Calculated properties

## InGaAlP3 (space group Cm)
r2SCAN results
formation energy: -0.54 eV atom⁻¹

## ordered Cd0.5Hg0.5Te0.375S0.125Se0.5 (space group R3m)
PET-OMAD-S (machine-learned potential) results
formation energy: -0.31 eV atom⁻¹

## Li2 Na1 S3 (space group Amm2)
PET-OMat-S (machine-learned potential) results
formation energy: -0.86 eV atom⁻¹

## Hf1 N2 W1 (space group P-6)
PET-OMat-S (machine-learned potential) results
formation energy: -1.10 eV atom⁻¹

## Br2 K1 Tl1 (space group P-3m1)
PET-OMat-S (machine-learned potential) results
formation energy: -1.42 eV atom⁻¹

## Cl1 P1 Pb1 Ta1 (space group P3m1)
LDA results
remark: doubtful: it includes the strain energy of another functional's geometry
formation energy: -0.69 eV atom⁻¹

## ordered Ti0.5Zr0.5O2 (space group P4/nbm)
MACE-MPA-0 (machine-learned potential) results
formation energy: -3.31 eV atom⁻¹
measured: ZrTiO4 (alloy, Pbcn): formation enthalpy = -2024 kJ/mol (298.15 K, oxide-melt solution calorimetry)

## Ag1 Au11 In2 Sn2 (space group I4/mmm)
PBEsol results
formation energy: -0.08 eV atom⁻¹

## Na3 S3 Sb1 Se1 (space group R3m)
PBE results
formation energy: -0.76 eV atom⁻¹

## Al1 N1
r2SCAN+D3(BJ) results
remark: doubtful: it includes the strain energy of another functional's geometry
formation energy: -1.73 eV atom⁻¹
measured: formation enthalpy = -318.6 kJ/mol (hexagonal)

## Ag1 As1 O3 (space group R-3c)
RPBE results
remark: doubtful: it includes the strain energy of another functional's geometry
formation energy: -0.48 eV atom⁻¹

## GaAl2As2Sb (space group P3m1)
LDA results
remark: doubtful: it includes the strain energy of another functional's geometry
formation energy: -0.29 eV atom⁻¹